Computed values

Experimentally, Ga2O3 (C2/m) has a volume of 10.44 Å³/atom (273 K, diffraction). According to MACE-MPA-0 (machine-learned potential), Ga2O3 (gallium sesquioxide) (R3m, rhombohedral) has a mean atomic volume of 11 Å³/atom.
In experiments on MnCo2Si (Fm-3m), the ordered moment is 3.57 μB (Heusler, for Mn). According to WC, full-Heusler MnCo2Si has a near-Fermi-level density of states (DOS, window half-width ≈ 0.2 eV) of 0.303 states/eV per atom, an avg. Fermi velocity v_F of 5.132 10⁵ m/s, a near-E_F spin polarization of 98.42 % and a maximum local spin moment of 2.865 μ_B.
According to LAK, Pb3ZrNb2O9 (P4/mmm, tetragonal) has a near-Fermi-level density of states (DOS, window half-width ≈ 0.4 eV) of 0.292 states/eV per atom.
According to DFT (PBEsol), a free-standing 2D crystal of NiO (nickelous oxide) has a WF of 5.0 eV.
According to DFT (PBE), GaAlO3 (R-3, rhombohedral) (P = 4 GPa) has a unit cell dimension a of 4.907 Å, a cell parameter along the c axis of 13.32 Å, a theoretical density of 5.191 g/cm^3, a nearest-neighbor distance averaged over all atoms of 1.889 Å, a shortest bond length from Ga to its first coordination sphere of 1.925 Å and a longest Ga bond length in the first coordination shell of 2.115 Å.
According to r2SCAN+rVV10, ordered MoS0.25SeTe0.75 (P3m1, trigonal) (remark: without LO-TO splitting) has an ω_max(Γ) of 410 cm-1.
At the rVV10 level, YBr (P-3m1) shows a near-Fermi-level density of states (DOS, window half-width ≈ 0.2 eV) of 1.374 states/eV per atom and an avg. Fermi velocity v_F of 2.030 10⁵ m/s.
According to PW91, L10 PdZn (P4/mmm, tetragonal) ([100] axis strained by +2%, remaining dimensions unchanged) has a lowest q = 0 optical phonon frequency ν_opt (minus sign if imaginary) of 149.9 cm-1.
According to DFT-LDA, a free-standing 2D crystal of GeBi2STe3 (in-plane uniaxial ε = +4.5%, ⊥ shortest lattice translation) has a nearest-neighbor distance averaged over all atoms of 2.888 Å, a z_max − z_min of the atomic positions of 10.31 Å, a shortest bond length from Ge to its first coordination sphere of 2.781 Å, a longest Ge bond length in the first coordination shell of 3.051 Å and an in-plane transverse strain of -0.981 %.
According to DFT-LDA, a free-standing 2D crystal of CdBr2 (cadmium dibromide) (cell parameters taken from HgBr2) has an effective mass of electrons of 0.43 m0.
At the DFT-LDA level, BaTiS3 (barium titanium trisulfide) (R3m, rhombohedral) shows a lowest q = 0 optical phonon frequency ν_opt (minus sign if imaginary) of 64.31 cm-1.
According to DFT (PBE), Co3Ni2Si10 (R-3m) has a unit cell dimension a of 3.798 Å, a cell parameter along the c axis of 46.72 Å, a theoretical density of 4.908 g/cm^3, a nearest-neighbor distance averaged over all atoms of 2.300 Å, a shortest bond length from Co to its first coordination sphere of 2.262 Å and a longest Co bond length in the first coordination shell of 2.344 Å.
At the r2SCAN meta-GGA level, high-temperature clinoenstatite (magnesium metasilicate) (+1% equibiaxial strain in (010)) (remark: doubtful) shows a hole conductivity effective mass (directional harmonic mean) of 2.829 m0.
According to PET-MAD-S 1.6 (machine-learned potential), YSc4N5 (I4/m, tetragonal) (+1% equibiaxial strain in (110)) has an energy relative to the unstrained structure of 2.914 meV/atom and a mean in-plane stress (negative in compression) of 3.908 GPa.
According to r2SCAN meta-GGA, Zr5C2N3 (R-3m, rhombohedral) (+1.5% equibiaxial strain in (0001)) has a strain perpendicular to the (0001) plane of -0.876 %.
According to DFT (PBE), LiFe6SnGe3 (R3m, rhombohedral) has a formation energy from the elements of -0.1 eV atom⁻¹.
According to DFT (PBEsol), InN (indium mononitride) (F-43m, cubic) has an isotropic shear modulus μ (Hill approximation) of 52.73 GPa, a VRH-averaged elastic modulus E of 140.0 GPa, an elastic constant C11 of 172.9 GPa, an elastic constant C12 of 116.8 GPa, an elastic constant C44 of 80.31 GPa and a ν (Hill average) of 0.328.
At the SevenNet-l3i5 (machine-learned potential) level, SnWO5 (I4mm, tetragonal) shows a lowest q = 0 optical phonon frequency ν_opt (minus sign if imaginary) of -133.9 cm-1.
At the GFN1-xTB (tight binding) level, Ga6P5As (Cm, monoclinic) shows an isotropic shear modulus μ (Hill approximation) of 31.60 GPa and a VRH-averaged elastic modulus E of 80.10 GPa.
At the DFT (PBEsol) level, stannite Cu2HgSnSe4 ([001] axis strained by +4.5%, remaining dimensions unchanged) (remark: doubtful) shows a σ (uniaxial, tension positive) of 3.219 GPa.
According to DFT (PBE), ordered Si0.5Ge0.5 (R3m, rhombohedral) has a theoretical minimum direct band gap of 0.660 eV.
At the PBE+U level, Dy2CoPtO6 (P2_1/c, monoclinic) shows a mean atomic volume of 12 Å³/atom.
According to SevenNet-0 (machine-learned potential), ordered Sc0.625Al0.125In0.25N (P2, monoclinic) (-1.5% equibiaxial strain in (001)) has an energy relative to the unstrained structure of 6.618 meV/atom and a mean in-plane stress (negative in compression) of -6.322 GPa.
According to DFT-LDA, TaRu2N3 (P-6m2) has a theoretical density of 11.76 g/cm^3, a nearest-neighbor distance averaged over all atoms of 2.098 Å, a unit cell dimension a of 2.898 Å, a cell parameter along the c axis of 8.255 Å and a mean Ru-site bond distance (CN = 6) of 2.203 Å.